DFT results

Formula & Symmetry & System & Theory & Remark & Result & experimental value \\
\hline
rock-salt InSb & - & - & PBE+SOC & - & density of states within about 0.2 eV of the Fermi level 0.551 states/eV per atom; mean Fermi velocity 9.948 10⁵ m/s & - \\
InGaO3 & P63/mmc & - & DFT (PBE) & - & volume 12.0 Å³/atom & volume 11.42 Å³/atom (diffraction) \\
CdSn2GeO4 & Cm & at 2 GPa & rev-vdW-DF2 & - & lattice constant a 4.835 Å; lattice constant b 4.621 Å; lattice constant c 11.10 Å; density 6.594 g/cm³; mean distance to the nearest neighbour 2.110 Å; mean distance from the Cd site to its 2 nearest neighbours 2.287 Å & - \\
Al2AsSb & P3m1 & - & DFT (r2SCAN) & doubtful & mean electronic relative permittivity 9.317; long-wavelength refractive index (mean over directions) 3.052 & - \\
orthorhombic Ge$_5$Si & Imm2, no. 44 & - & DFT (PBEsol) & without LO-TO splitting & highest zone-center phonon 388 cm-1 & - \\
trigonal ordered In$_{0.75}$Ga$_{0.25}$Se & P3m1, no. 156 & - & PBE+D3 & - & computed smallest direct gap 0.350 eV & - \\
SnCS4 & C2/m, #12 & - & HSE06@PBE & - & computed band gap 1.49 eV & - \\
orthorhombic CoAgCu$_2$ & Pmm2, no. 25 & - & DFT (PBEsol) & - & longest distance from Co to its first shell of neighbours 2.659 Å & - \\
trigonal Ba$_3$ZrTi$_2$O$_9$ & P-3m1, no. 164 & - & rigid-ion Morse (force field) & - & volume 13.4 Å³/atom & - \\
TiZrSi2O8 & I-4m2 & on the lattice of HfZrSi2O8 & DFT (PBE) & - & hole mass (harmonic mean over directions) 2.342 m_e & - \\
trigonal VNbN$_2$ & P-3m1, no. 164 & - & MACE-MPA-0 (machine-learned potential) & - & formation energy -0.91 eV/atom & - \\
Hf3ZrO8 & P-42m & -1% biaxial strain in the (001) plane & DFT (PBE) & - & computed band gap 4.53 eV & - \\